Calculated properties

## CsTaB$_2$O$_6$ [Cm]
r²SCAN results
max. k_t²: 41.5 %
maximum longitudinal piezoelectric stress coefficient: 5.57 C/m²
max. clamped-film piezoelectric constant e31,f: 4.81 C/m²
highest longitudinal piezoelectric g constant: 197.0 mV m/N
hydrostatic piezoelectric charge coefficient: 32.8 pC/N
largest squared coupling factor of the thickness-shear mode: 41.7 %

## YCu [Cmcm]
r²SCAN results
formation energy per atom: -0.23 eV/atom
experiment: YCu (Pm-3m): formation enthalpy -39 kJ/mol

## B$_4$N$_4$Te$_3$ [P2]
r²SCAN results
density ρ: 3.89 g/cm^3
energy relative to the most stable decomposition products: 32 meV per atom
cohesive energy per atom: 5.58 eV/atom

## BaMn2As2 [I4/mmm]
r²SCAN results
volume: 23.4 Å³/atom

## Li$_2$Mg$_2$HgCd$_5$ [P2$_1$/m]
r2SCAN, for the best-conducting or the mean polarisation results
lowest plasmon energy ħω_p (highest-conductivity or averaged polarization): 8.66 eV

## CaMgPd$_2$ [Fm$\bar{3}$m]
r²SCAN results
volume-normalized absorption cross-section of a small spherical particle in water, averaged over λ = 700–1350 nm: 3.7 μm² per μm³
volume-normalized absorption cross-section of a small spherical particle in water, averaged over λ = 400–700 nm: 38.6 μm² per μm³

## CaNbO2N [Cc]
the Bethe-Salpeter equation (on r2SCAN's bands) results
BSE binding energy of the lowest singlet exciton: 0.366 eV
first bright exciton energy above S$_1$: 0.000 meV
total oscillator strength of the lowest bright exciton: 0.55 per nm³
singlet–triplet energy gap ΔE$_{ST}$: 130.7 meV

## Ti$_2$InH$_2$ [I4/mmm]
phonons alone in r2SCAN, at 300 K results
mean free path of conduction electrons at room temperature with the r2SCAN meta-GGA: 4.9 nm

## perovskite CaPdH$_3$
r²SCAN results
density ρ: 4.91 g/cm^3
energy relative to the most stable decomposition products: -43 meV per atom
DOS at the Fermi level: 0.12 per eV per atom

## IrGeP [P213]
r²SCAN results
density ρ: 9.76 g/cm^3
cohesive energy per atom: 5.06 eV/atom
DOS at the Fermi level: 0.462 per eV per atom

## MoAsTe [R-3m]
r2SCAN+D4 results
formation energy per atom: -0.27 eV/atom

## In$_2$Se$_2$S [R3m]
optB86b-vdW results
magnetic moment per atom: 0.00 μB per atom

## Cu$_3$Sn$_4$Se$_2$I$_7$ [P3m1]
HSE06+D3 results
calculated E$_g$: 0.74 eV

## NaLi2PH2 [Pmc21]
G0W0 with spin-orbit coupling results
calculated E$_g$: 3.69 eV

## Sc$_3$I$_5$Br [P3m1]
r2SCAN+rVV10 results
volume: 32.2 Å³/atom

## Al$_2$WO$_6$ [P$\bar{3}$1m]
r²SCAN results
calculated direct band gap: 3.26 eV